{"formula": "stannite Cu2HgSiTe4", "sg": "I-42m", "case": "Sb substituting for Hg, 1 in 4", "xc": "r²SCAN", "remark": "doubtful", "net spin magnetic moment per cell [μ_B]": 0.478, "maximum site-projected spin moment [μ_B]": 0.134}
{"formula": "iron monoboride(001) surface", "sg": "Cmcm", "case": "4.4 Å thick layer", "xc": "PBE", "total magnetic moment per atom [μB/atom]": 0.73}
{"formula": "ScTaO4", "sg": "Cmc21", "xc": "revPBE", "remark": "doubtful: it includes the strain energy of another functional's geometry", "formation energy from the elements [eV atom⁻¹]": -2.89}
{"formula": "L12 MgAg3", "measured": "volume = 17.34 Å³/atom (diffraction)", "xc": "PET-OMat-S (machine-learned potential)", "cell volume per atom [A^3/atom]": 18.0}
{"formula": "monoclinic tungsten diphosphide(100) surface", "case": "14.9 Å thick layer", "xc": "MACE-MPA-0 (machine-learned potential)", "surface energy σ [J m⁻²]": 1.61}
{"formula": "CoAg(11-20) surface", "sg": "P-6m2", "case": "8.0 Å thick layer", "xc": "PBEsol", "mean distance to the closest neighbouring atom [Å]": 2.433, "film thickness t from the outermost nuclear positions [Å]": 7.074, "shortest interatomic contact [Å]": 2.212}
{"formula": "TiAu", "case": "(110)-oriented film, t ≈ 7 Å, outermost Au atoms replaced with Pt", "xc": "PBE", "electron work function [eV]": 4.06}
{"formula": "YScAl2O6", "sg": "R32", "xc": "RPBE", "directionally averaged hole effective mass (harmonic mean) [m_e]": 0.971}
{"formula": "GeSiO4", "sg": "C222_1", "xc": "RPBE", "calculated maximum bandgap in the neighbourhood of the Fermi energy [eV]": 4.393, "calculated energy of the lowest unoccupied state relative to the highest occupied state [eV]": 4.393}
{"formula": "rammelsbergite (NiAs2)", "sg": "Pnnm", "case": "(100) surface, 11.7 Å film", "xc": "PBE", "electron work function [eV]": 4.72}
{"formula": "PbTiCl3I3", "sg": "P3", "case": "freestanding sheet, layer count 1", "xc": "PBE+D3(BJ)", "formation energy from the elements [eV atom⁻¹]": -1.19}
{"formula": "In4Te2SeS", "sg": "P3m1", "case": "neutral V_S defect, 32-site supercell, all Δμ = 0 relative to the elemental phases", "xc": "PBE+D3(BJ)", "defect formation energy [eV]": 2.67}
{"formula": "MgZnAl4S8", "sg": "I-4m2", "case": "Ni_Al defect, substituted fraction x = 1/8", "xc": "PBEsol", "net spin magnetic moment per cell [μ_B]": 1, "maximum site-projected spin moment [μ_B]": 0.610}
{"formula": "luzonite AlGa3As4", "measured": "Ga0.75Al0.25As (alloy, F-43m): band gap = 1.81 eV (film, 300 K, direct, reflectivity)", "xc": "r²SCAN", "calculated bandgap [eV]": 1.35}
{"formula": "bismuth orthoniobate", "sg": "P2/c", "case": "Mo_Nb defect, substituted fraction x = 1/4", "xc": "PBEsol", "remark": "doubtful", "net spin magnetic moment per cell [μ_B]": 0.000, "maximum site-projected spin moment [μ_B]": 0.000}
{"formula": "Sr2GaSbO6", "sg": "P4/mbm", "case": "neutral V_Sr defect, 40-atom supercell", "xc": "PBEsol", "remark": "doubtful: the moment doesn't fit the electron count, so bands are partly filled on this k-mesh", "net spin magnetic moment per cell [μ_B]": 1.14, "maximum site-projected spin moment [μ_B]": 0.115}